Simulation summary

At the r2SCAN+rVV10 level, TlCaBr3 (Cmcm) shows a total (electronic + ionic) dielectric constant of 10.5.
At the r2SCAN+rVV10 level, TlLaBrCl3 (Pmc21, No. 26) shows a total (electronic + ionic) dielectric constant of 14.5.
According to DFT-r2SCAN, Be7SiN6 (Pc, No. 7) has a total (electronic + ionic) dielectric constant of 13.0.
According to r2SCAN+rVV10, BaHgO2 (barium mercury oxide) (R-3m, No. 166) has a total (electronic + ionic) dielectric constant of 7.7.
At the DFT-r2SCAN level, KHfF5 (potassium hafnium fluoride) (Cmce, No. 64) shows a total (electronic + ionic) dielectric constant of 12.2.
According to r2SCAN+rVV10, Cs3SbO4 (Pnma, No. 62) has a total (electronic + ionic) dielectric constant of 7.9.
At the r2SCAN+rVV10 level, Rb2PdTe2 (rubidium palladium telluride) (Immm, No. 71) shows a total (electronic + ionic) dielectric constant of 9.2.
At the DFT-r2SCAN level, m-lanthanum niobate shows a total (electronic + ionic) dielectric constant of 23.7. Experimentally, LaNbO4 (C2/c) has a static permittivity of 19.3 (powder, microwave dielectric measurement).
According to r2SCAN+rVV10, KLiSe (P63/mmc) has a total (electronic + ionic) dielectric constant of 7.4.
According to DFT-r2SCAN, MgSO4 (magnesium sulphate) (Cmcm, No. 63) has a total (electronic + ionic) dielectric constant of 6.4. In the lab, MgSO4 (phase not stated) shows a static permittivity of 8.2 (at 1.6 MHz).
At the r2SCAN+rVV10 level, NaPbP (P63mc) shows a total (electronic + ionic) dielectric constant of 14.8.
According to DFT-r2SCAN, Rb3LuF6 (rubidium lutetium fluoride) (C2/c, No. 15) has a total (electronic + ionic) dielectric constant of 11.5.